When a neutral selenium vacancy (site 1 of 2) in ordered Cd0.5Zn0.5S0.8Se0.2 (space group Cm, no. 8) (supercell size: 40 atoms) is calculated with DFT-r2SCAN, the calculated largest gap near E_F is 1.780 eV and the calculated energy separation between the highest filled and lowest empty states is 1.780 eV.
When a neutral cadmium vacancy (site 2 of 5) in Cd5ZnS5Se (space group Cm, no. 8) (supercell size: 36 atoms) is calculated with DFT-HSE06, the calculated largest gap near E_F is 2.125 eV and the calculated energy separation between the highest filled and lowest empty states is 0.000 eV.
When ordered Sn0.75Ge0.25S0.75Se1.25 (space group P3m1, no. 156) is calculated with HISS, the calculated largest gap near E_F is 0.919 eV and the calculated energy separation between the highest filled and lowest empty states is 0.919 eV.
When Sr2AlNbO6 (space group I4/m, no. 87) is calculated with AM05, the calculated largest gap near E_F is 3.022 eV and the calculated energy separation between the highest filled and lowest empty states is 3.022 eV.
When Te substituting for Se (site 4 of 4) in Ga3Se2S (space group P3m1) (1 in 12) is calculated with rMGGAC, the calculated largest gap near E_F is 1.864 eV and the calculated energy separation between the highest filled and lowest empty states is 1.864 eV.
When zinc at the boron position in hexagonal BN (sublattice concentration 1/24) is calculated with PBEsol0, the calculated largest gap near E_F is 3.854 eV, the calculated energy separation between the highest filled and lowest empty states is 0.000 eV, the total spin moment m_s of the cell is 1 Bohr magnetons and the largest local spin magnetic moment μ_spin is 0.197 Bohr magnetons. Experimentally, undoped BN (h-BN, P63/mmc) has a band gap of 5.97 eV (approximate).
When a neutral cadmium vacancy (site 2 of 3) in ordered Mg0.25Cd0.75Se0.25Te0.75 (space group Pmm2, no. 25) (supercell size: 32 atoms) is calculated with DFT-HSE06 (remark: doubtful: the run may have ended in a false, metastable or unconverged electronic or spin state), the calculated largest gap near E_F is 1.774 eV.
We ran DFT-HSE06 on Sb substituting for Te (site 2 of 5) in Pb5Cd2Se2Te5 (space group Cm) (1 in 15) and found that its calculated largest gap near E_F is 0.424 eV and its calculated energy separation between the highest filled and lowest empty states is 0.000 eV.
When chalcopyrite CuInS2 (space group I-42d) is calculated with LC-ωPBE, the calculated largest gap near E_F is 5.990 eV and the calculated energy separation between the highest filled and lowest empty states is 5.990 eV. Experimentally, it has a band gap of 1.53 eV (chalcopyrite, single crystal, 300 K, spectroscopic ellipsometry).
When titanium at the germanium position in orthorhombic perovskite ZnGeO3 (sublattice concentration 1/8) is calculated with DD-RSH-CAM, the calculated largest gap near E_F is 5.794 eV and the calculated energy separation between the highest filled and lowest empty states is 5.794 eV.
When boron at the germanium position in ZnGePAs (space group I2_12_12_1, no. 24) (sublattice concentration 1/8) is calculated with r2SCAN+D3(BJ), the calculated largest gap near E_F is 1.239 eV and the calculated energy separation between the highest filled and lowest empty states is 0.000 eV.
We ran PBEsol0 on monoclinic NaOH and found that its calculated largest gap near E_F is 5.522 eV and its calculated energy separation between the highest filled and lowest empty states is 5.522 eV.